formula  symmetry  system  measured  theory  remark  result
CaCu$_2$O$_3$  Pmmn, #59  +3% uniaxial strain along [100], other dimensions held  -  optB88-vdW  -  density of states within about 0.4 eV of the Fermi level 0.316 states/eV per atom; energy relative to the unstrained cell 6.588 meV/atom; uniaxial stress, positive in tension 5.361 GPa
FeSe$_4$W  P2/c, #13  -  -  PBEsol  -  density of states within about 0.4 eV of the Fermi level 0.580 states/eV per atom
HfV8Mo2W  P3m1  at 10 GPa  -  PBEsol  -  density of states within about 0.4 eV of the Fermi level 0.759 states/eV per atom
As$_2$Sc$_3$Se  P6$_3$/mmc, #194  -3% uniaxial strain along [0001]  -  mBEEF  -  density of states within about 0.4 eV of the Fermi level 0.301 states/eV per atom
Co$_2$PtSc  P4/mmm, #123  spins up-up-down-down  -  HSE06  doubtful: the cells may be in different spin or electronic states, so their differences needn't come from the stated change  density of states within about 0.4 eV of the Fermi level 0.315 states/eV per atom; energy relative to the parallel start 74.70 meV per Co atom
AuNiPtZn  P4/mmm, #123  no spin  -  LAK  -  density of states within about 0.4 eV of the Fermi level 0.803 states/eV per atom
CoPdRhY$_4$  P2/m, #10  -  -  PBEsol  -  density of states within about 0.4 eV of the Fermi level 0.599 states/eV per atom; shear modulus (Hill average) 33.28 GPa; Young's modulus (Hill average) 88.46 GPa; Poisson's ratio (Hill average) 0.329; longitudinal speed of sound in a polycrystal 4.367 km/s; transverse speed of sound in a polycrystal 2.204 km/s
TiSn2Pt2Se10  C2/m  at 6 GPa  -  rev-vdW-DF2  -  density of states within about 0.4 eV of the Fermi level 0.301 states/eV per atom
N$_8$Y$_5$Zr$_3$  R$\bar{3}$m, #166  -  -  MS1  -  density of states within about 0.4 eV of the Fermi level 0.209 states/eV per atom
Sr3Ta2TiO9  P-3m1  -  -  LDA  -  density of states within about 0.4 eV of the Fermi level 0.206 states/eV per atom
Ge$_2$Pd$_7$Si$_2$  P3m1, #156  -  -  PBEsol  -  density of states within about 0.4 eV of the Fermi level 0.340 states/eV per atom
Mn3Pt  P-4m2  +3% biaxial strain in the (100) plane  unstrained Mn3Pt (Pm-3m): ordered moment 3 μB (for Mn, 77 K, neutron powder diffraction)  PBEsol  -  density of states within about 0.4 eV of the Fermi level 1.008 states/eV per atom; largest spin moment on one atom 2.879 μB; energy relative to the unstrained cell 8.954 meV/atom; mean in-plane stress, positive in tension 3.812 GPa
MnNi$_{12}$Pd$_3$  P4/mmm, #123  -  -  HSE06  -  density of states within about 0.4 eV of the Fermi level 0.367 states/eV per atom; spin polarisation near the Fermi level -38.44 %; largest spin moment on one atom 3.908 μB
Co$_6$Ir$_3$MoNb$_2$  Pmmm, #47  -2.4% biaxial strain in the (001) plane  -  r2SCAN  -  density of states within about 0.4 eV of the Fermi level 0.647 states/eV per atom; spin polarisation near the Fermi level -30.58 %; largest spin moment on one atom 1.085 μB
TaMo4Se10  P1  at 3 GPa  -  LDA  -  density of states within about 0.4 eV of the Fermi level 0.321 states/eV per atom
CuFe$_3$  Pmm2, #25  -  -  r2SCAN+rVV10  -  density of states within about 0.4 eV of the Fermi level 0.728 states/eV per atom; spin polarisation near the Fermi level -61.74 %; largest spin moment on one atom 2.905 μB; orbital moment of the most magnetic element 0.040 μB; energy relative to the P63/mmc order -5.413 meV/atom